ordered Sc<sub>0.375</sub>Ga<sub>0.25</sub>Al<sub>0.375</sub>N (Cm, #8) | MACE-MPA-0 (machine-learned potential) | formation enthalpy: -1.14 eV/atom
intermetallic Fe<sub>3</sub>Co<sub>10</sub>Pt (P3m1, #156) | PBEsol | formation enthalpy: 0.08 eV/atom
calcium tin titanium oxide CaSnTi<sub>2</sub>O<sub>6</sub> (Pmm2, #25) | PBE (remark: doubtful: it includes the strain energy of another functional's geometry) | formation enthalpy: -2.70 eV/atom
ruthenium gold cadmium germanide Ru<sub>2</sub>Au<sub>2</sub>CdGe (P-6m2, #187) | PBEsol (remark: doubtful: it includes the strain energy of another functional's geometry) | formation enthalpy: 0.28 eV/atom
InF3 (Pm-3m) | PBEsol | formation enthalpy: -2.48 eV/atom; vs lab value: InF3 (R-3c): formation enthalpy -1189.9 kJ/mol (298 K)
ordered Sc<sub>0.375</sub>In<sub>0.25</sub>Al<sub>0.375</sub>N (Cm, #8) | PBE | formation enthalpy: -0.96 eV/atom
intermetallic MoCo (P4/mmm, #123) | r2SCAN | formation enthalpy: 0.15 eV/atom
ordered W<sub>0.5</sub>Mo<sub>0.5</sub>S<sub>0.75</sub>Te<sub>1.25</sub> (Pm, #6) | PBE (remark: doubtful: it includes the strain energy of another functional's geometry) | formation enthalpy: -0.37 eV/atom
CoCu3 (P-6m2) | PBEsol | formation enthalpy: 0.09 eV/atom
SnSO<sub>5</sub> (Pnma, #62) | r2SCAN | formation enthalpy: -1.40 eV/atom
copper zinc tungsten oxide CuZnW<sub>2</sub>O<sub>8</sub> (P2, #3) | PBEsol | formation enthalpy: -1.78 eV/atom
ordered CdS<sub>0.5</sub>Se<sub>0.5</sub> (P3m1, #156) | PBE | formation enthalpy: -0.64 eV/atom
ordered Cd<sub>0.75</sub>Mg<sub>0.25</sub>Se (R-3m, #166) | WC (remark: doubtful: it includes the strain energy of another functional's geometry) | formation enthalpy: -0.68 eV/atom
ZrTaSiGe (Pmm2, #25) | r2SCAN | formation enthalpy: -0.34 eV/atom
Sc<sub>6</sub>Se<sub>2</sub>Te<sub>7</sub> (C2/m, #12) | rev-vdW-DF2 | formation enthalpy: -1.30 eV/atom
B2 TiCu, initialized in the CsCl-type phase | PBE | formation enthalpy: -0.04 eV/atom; vs lab value: TiCu (P4/nmm): formation enthalpy -19.2 kJ/mol (powder, high-temperature calorimetry)